Calculated properties

compound & symmetry & lab value & theory & atomic volume [Å³/atom] \\
\hline
CaMgSi & F-43m & CaMgSi (Pnma): volume 22.68 Å³/atom (100 K, diffraction) & DFT (r2SCAN) & 25.5 \\